Calculated properties

Within PBEsol, a Ga_Al[0] center (site 1 of 3) in ordered Ga0.25Al0.75N in P3m1, trigonal (biaxially strained by +3% in the (0001) plane, cell of 32 atoms) is found to have a mean outward relaxation of the nearest neighbours around the defect of 0.043 Å and a displacement d_max of the most displaced host atom of 0.053 Å. The (010) face of silica (SiO2) in Cc, monoclinic (13.1 Å thick film) was studied in r2SCAN, where its surface energy γ equals 2.0 J/m^2. In the lab, SiO2 (phase not stated) shows a mean surface energy of 0.287 J/m². Within PBE, In substituting for Zr in ZrHfO4 in P21/m (1 in 4) is found to have a calculated maximum gap around the Fermi energy of 3.964 eV and a calculated E_gap (HOMO-LUMO) of 0.271 eV. A neutral Mn-on-Ti antisite in Sr2TiMnO6 in I4/m (40-atom cell) was studied in LDA, where its mean outward relaxation of the nearest neighbours around the defect equals -0.038 Å and its displacement d_max of the most displaced host atom equals 0.169 Å. The (010) face of SrCaCd4Sb4 in C2/m, monoclinic (4.7 Å thick film) was studied in PBEsol, where its surface energy γ equals 0.5 J/m^2. BaFe2S4 in I4/m was studied in PET-OMat-S (machine-learned potential), where its volume equals 22 Å3/atom. Within r²SCAN+rVV10, a 2D form of ordered In0.5Ga0.5S in P-3m1, trigonal (number of layers: 1) is found to have an effective mass of electrons of 0.23 mₑ. Within PBE, a H_i[0] center in YSc4N5 in R-3m, rhombohedral (vs. pure elements, 30 atoms/cell) (remark: doubtful: it includes the strain energy of another functional's geometry) is found to have a formation energy of 0.9 eV. The (10-10) face of InGaBiI in P63mc, hexagonal (13.2 Å thick film) was studied in PBE+D3, where its electron affinity χ equals 4.5 eV. Within PET-OMat-S (machine-learned potential), MgCdZn3Se5 in Imm2, orthorhombic is found to have a lowest ω_opt(Γ) (< 0 if imaginary) of 40.66 cm^-1. The (0001) face of gadolinium oxide (Gd2O3) in R-3c, rhombohedral (5.0 Å thick film) was studied in PBEsol, where its electron affinity χ equals 1.3 eV. As measured, Gd2O3 (Ia-3) has an electron affinity of 2.5 eV. Within PET-OMat-S+D3(BJ) (machine-learned potential), the (110) face of cubic gallium antimonide (4.4 Å thick film) is found to have a surface energy γ of 0.6 J/m^2. Within LDA, InGa5As2PSb3 in Cm (remark: doubtful: it includes the strain energy of another functional's geometry) is found to have a ΔE_mix vs. Cm InGa5As3Sb3 and Cm InGa5P3Sb3 of 2.956 meV atom⁻¹. Within vdW-DF-C09, the (010) face of lanthanum tantalate (LaTaO4) in P2/c, monoclinic (17.0 Å thick film) is found to have an E_vac − E_VBM of 6.7 eV. GaAlInB5N8 in Pm, monoclinic was studied in PBEsol, where its heat of formation equals -0.6 eV atom⁻¹. W substituting for Zr in ZrNb3C4 in R-3m (1 in 4) was studied in r2SCAN, where its substitution energy equals 2.5 eV. Within PET-MAD-S 1.6 (machine-learned potential), BiSbTe in P3m1, trigonal is found to have a volume of 35 Å3/atom. Within LDA, the (010) face of Mg2CdHg2S2Te3 in Cm, monoclinic (6.5 Å thick film) is found to have an electron affinity χ of 4.1 eV. Within PBE+D3(BJ), a V_Al[0] center in GaAlO3 in R32, rhombohedral (40-atom supercell) is found to have a net spin magnetisation per cell of 3 Bohr magnetons and a largest atomic spin magnetic moment of 0.436 Bohr magnetons. ordered W0.5Mo0.5N in P-6m2, hexagonal ((0001) biaxial strain, ε_∥ = +1%) was studied in PBE, where its DOS near E_F (about ±0.4 eV) equals 0.581 states/eV per atom. Within PBEsol, the (010) surface of Ga5AlP6 in Cm (17.3 Å film) is found to have an electron affinity χ of 4.4 eV. A Sr_Ba center in double perovskite Ba2CaIrO6 (1 out of 6) was studied in LDA, where its substitution energy equals 0.2 eV. Within PBEsol+D3(BJ), a V_Sr[0] center in SrAlGeH in P3m1, trigonal (36-atom supercell) is found to have a calculated maximum gap around the Fermi energy of 0.702 eV and a calculated E_gap (HOMO-LUMO) of 0.000 eV. Within optB88-vdW, the (001) surface of rock-salt ScN in Fm-3m (13.6 Å film) is found to have an electron affinity χ of 3.5 eV. Within PBE, ordered In0.75Ga0.25N in P-43m, cubic (remark: doubtful) is found to have a Debye characteristic temperature from elastic data of 406.8 K. The (11-20) face of ordered AlAs0.5Sb0.5 in R3m, rhombohedral (8.4 Å thick film) was studied in HSE06, where its electron affinity χ equals 4.0 eV. Mg3CdZn2O6 in P3m1 was studied in PBE, where its calculated maximum gap around the Fermi energy equals 0.808 eV and its calculated E_gap (HOMO-LUMO) equals 0.808 eV. Within PET-OMat-S (machine-learned potential), the (010) face of Zr2NbN3 in Immm, orthorhombic (9.1 Å thick film) is found to have a surface energy γ of 1.1 J/m^2. The (100) face of ordered CdSe0.4Te0.6 in I-4m2, tetragonal (4.5 Å thick film) was studied in PBEsol, where its surface energy γ equals 0.2 J/m^2. Within LDA, a neutral Si interstitial in GeSiO4 in C2221 (24-atom cell, from the pure elements) (remark: doubtful: it includes the strain energy of another functional's geometry) is found to have a formation energy of 1.7 eV. The (10-10) face of wurtzite zinc oxide (5.6 Å thick film) was studied in PBE, where its E_vac − E_VBM equals 5.8 eV. Experimentally, it has an ionisation energy of 7.82 eV ((10-10) face). Within HSE06@PBE, the (110) face of zinc-blende indium phosphide in F-43m, cubic (12.6 Å thick film) is found to have a calculated VBM–CBM gap of 1.6 eV. When bulk InP (zincblende, F-43m) is measured, the band gap is 1.42 eV (direct).